PBE+U run on LiFe2OF5 (space group Pc) finished: ΔH_f = -2.6 eV atom⁻¹
DFT (PBEsol) run on Na3AsS4 (space group P-43m), on the lattice of Na3TaS4 finished: ε_∞ (isotropic average) = 2.292, directionally averaged long-wavelength refractive index = 1.514, birefringence n_∥ − n_⊥ relative to the optic axis = 0.000
PET-OMat-S (machine-learned potential) run on Ga2NP (space group P3m1), -1.5% uniaxial strain along [11-20] finished: elastic strain energy = 1.698 meV atom⁻¹, uniaxial stress (+ tensile, − compressive) = -2.268 GPa
r2SCAN meta-GGA run on AgCuAu2Sn2 (space group Cmcm), -1.2% biaxial strain in the (001) plane (remark: doubtful) finished: elastic strain energy = 2.840 meV atom⁻¹
PET-OMAD-S (machine-learned potential) run on ordered Sc0.8Al0.2N (space group R-3m) finished: ΔH_f = -1.9 eV atom⁻¹
SevenNet-l3i5 (machine-learned potential) run on ordered Sn0.25Si0.75 (space group Fmm2) (remark: without LO-TO splitting) finished: ω_max(Γ) = 433 cm-1
DFT (PBE) run on ordered BaZr0.5Ti0.5O3 (space group Fm-3m) (remark: doubtful: it includes the strain energy of another functional's geometry) finished: ΔE relative to P4/mmm = -12.84 meV atom⁻¹
DFT (PBEsol) run on InNaO (space group P4/mmm), +0.75% biaxial strain in the (110) plane finished: strain perpendicular to the (110) plane = -0.460 %
r2SCAN meta-GGA run on LiPdGa2 (space group Fm-3m), +0.8% biaxial strain in the (001) plane finished: mean atomic volume = 14 A^3/atom; vs measured: unstrained LiPdGa2 (Fm-3m): volume = 13.87 Å³/atom (diffraction)
DFT (PBEsol) run on MnO (space group I-4m2) finished: mean atomic volume = 12 A^3/atom; vs measured: MnO (Fm-3m): volume = 10.97 Å³/atom (diffraction)
PBE+D3(BJ) run on CuCl2 (cupric chloride) (space group P4/mmm) finished: length of lattice vector a = 4.494 angstrom, ρ = 2.962 g/cc, mean nearest-neighbour distance = 2.247 angstrom, minimum nearest-neighbour distance for Cu = 2.247 angstrom; vs measured: CuCl2 (C2/m): density = 3.39 g/cm³ (293 to 298 K)
mBJ run on Ca2TiSiO6 (space group Fm-3m) finished: computed energy band gap = 3.4 eV